| Crystal | Symmetry | System | Functional | Remark | Result | experimental value |
|---|---|---|---|---|---|---|
| Al4MgY (10-10) surface | No. 164 | film 14.3 angstroms in thickness | DFT-PBEsol | - | work function φ 3.5 eV | - |
| Ge2NSc2Y2 | No. 139 | - | PET-OMAD-S (machine-learned potential) | without LO-TO splitting | ω_max(Γ) 527 cm-1 | - |
| TiSn3S3Se5 | Pm | - | PET-OMat-S+D3(BJ) (machine-learned potential) | without LO-TO splitting | ω_max(Γ) 319 cm-1 | - |
| AlCuSeTe | No. 24 | neutral copper vacancy defect, 32-atom host supercell, chemical potentials taken from the elemental phases | PET-OMat-S (machine-learned potential) | - | defect formation energy 0.0 eV | - |
| Bi2ClISe2 | No. 31 | - | MACE-MPA-0 (machine-learned potential) | - | volume 36 Å3/atom | - |
| BNbO4 | No. 216 | oxygen-site fluorine, site fraction 1/16 | DFT-r2SCAN | - | total magnetic moment per cell 1 μB; largest atomic spin magnetic moment 0.151 μB | - |
| CoO6SeSr (11-20) surface | No. 149 | film 4.9 angstroms in thickness | HISS | doubtful: this k-mesh is coarse for a metal | valence band maximum below the vacuum level 8.8 eV | - |
| Rh7Ru5 | No. 10 | neutral helium at an interstitial site, 24-atom supercell | DFT-PBEsol | - | near-Fermi-level density of states (DOS, window half-width ≈ 0.4 eV) 1.015 states/eV per atom | - |
| La5Pt2Sn | No. 69 | lanthanum-site yttrium (3-fold site), site fraction 1/20 | DFT-r2SCAN | - | ΔE_sub -0.1 eV | - |
| Ag2CaGa (10-10) surface | No. 166 | film 5.2 angstroms in thickness | DFT-r2SCAN | doubtful | near-Fermi-level density of states (DOS, window half-width ≈ 0.2 eV) 0.491 states/eV per atom | - |
| HfO6PbSc2 | No. 146 | scandium-site cadmium (site 2 of 2), site fraction 1/8 | r2SCAN+rVV10 | - | total magnetic moment per cell 1 μB; largest atomic spin magnetic moment 0.172 μB | - |
| AgAlHg2S4 | No. 121 | - | DFT-HSE06 | - | cell parameter a 5.843 Å; lattice parameter c 11.07 Å; ρ 5.839 g/cm³; average nearest-neighbor distance ⟨d_NN⟩ 2.379 Å; minimum distance between any two atoms 2.266 Å | - |
| HfScSn | - | film with its surfaces parallel to the (100) planes, ~8 Å thick ({110} of the parent tetragonal lattice), outermost Sc replaced by Lu | HSE12 | - | near-Fermi-level density of states (DOS, window half-width ≈ 0.2 eV) 0.662 states/eV per atom | - |
| MnAl | P4/mmm | - | DFT-PBEsol | - | cell parameter a 2.729 Å; lattice parameter c 3.428 Å | a = 2.773, c = 3.608 Å (powder, synchrotron X-ray diffraction) |
| ScPd7Ga2 | I4/mmm | (100) surface, 4.0 Å film | HISS | doubtful | near-Fermi-level density of states (DOS, window half-width ≈ 0.2 eV) 0.376 states/eV per atom | - |
| MoNb2Zn (110) surface | No. 123 | film 9.2 angstroms in thickness | optB86b-vdW | doubtful: it includes the strain energy of another functional's geometry | γ_surf 2.4 J/m² | - |
| CGe6Si (010) surface | No. 8 | film 3.8 angstroms in thickness | DFT-PBEsol | - | γ_surf 0.7 J/m² | - |
| O4TiV (010) surface | No. 11 | film 3.7 angstroms in thickness | DFT-PBEsol | - | net spin moment 0.2 μ_B/atom | - |
| Bi2RuSc6 | No. 189 | - | DFT-PBEsol | - | near-Fermi-level density of states (DOS, window half-width ≈ 0.4 eV) 1.007 states/eV per atom | - |
| CaSb (10-10) surface | No. 194 | film 12.3 angstroms in thickness | PBEsol+D3(BJ) | doubtful: the cells may differ in a second way, such as a distortion that only some of them made, so their differences needn't come from the stated change | work function φ 3.1 eV | - |
| Cr3V5 (110) surface | No. 123 | film 10.2 angstroms in thickness | DFT-PBEsol | - | calculated band gap 0.0 eV | - |
| LaCoZn | P31m | neutral Ar interstitial, 27-atom cell | DFT-r2SCAN | - | near-Fermi-level density of states (DOS, window half-width ≈ 0.4 eV) 0.677 states/eV per atom | - |
| trigonal GST-147 | - | antimony-site silicon (site 1 of 2), site fraction 1/16 | rVV10 | - | ΔE_sub 0.8 eV | - |
| SrRuPF | P4/nmm | (100) surface, 4.0 Å film | vdW-DF3-opt1 | doubtful: it includes the strain energy of another functional's geometry | γ_surf 1.3 J/m² | - |
| Ga7P2As2Sb3 | P1 | Al substituting for Ga (next to 4 Sb), 1 in 14 | DFT-r2SCAN | - | cell parameter a 4.110 Å; lattice parameter b 5.769 Å; lattice parameter c 14.88 Å; ⟨d⟩ from the doped site to its 4 NNs 2.612 Å; ΔV/V (per-atom volumes) 0.207 % | - |
| AsGeSbZn | No. 24 | - | DFT-HSE06 | - | formation enthalpy -0.1 eV atom⁻¹ | - |
| La3RhAl3Ge2 | P-62m | (10-10) surface, 18.7 Å film | DFT-PBEsol | - | work function φ 2.7 eV | - |
| hcp ruthenium | No. 194 | substitutional arsenic, site fraction 1/36 | optB88-vdW | doubtful: it includes the strain energy of another functional's geometry | ΔE_sub 1.0 eV | - |
| CaCl6CsSb (11-20) surface | No. 149 | film 3.5 angstroms in thickness | DFT-r2SCAN | - | electron affinity χ 4.0 eV | - |
| Sr2IrCoSi2 | P-4m2 | neutral Si vacancy, 24-atom cell | DFT-r2SCAN | - | near-Fermi-level density of states (DOS, window half-width ≈ 0.4 eV) 0.617 states/eV per atom | - |
| AsHfPZr | No. 186 | zirconium-site niobium, site fraction 1/8 | DFT-HSE06 | - | near-Fermi-level density of states (DOS, window half-width ≈ 0.4 eV) 0.220 states/eV per atom | - |
| As3Ga4In3P4 | No. 160 | neutral gallium vacancy defect (next to 4 As), 42-atom supercell | DFT (LDA) | doubtful: the moment doesn't fit the electron count, so bands are partly filled on this k-mesh | total magnetic moment per cell 0.513 μB; largest atomic spin magnetic moment 0.101 μB | - |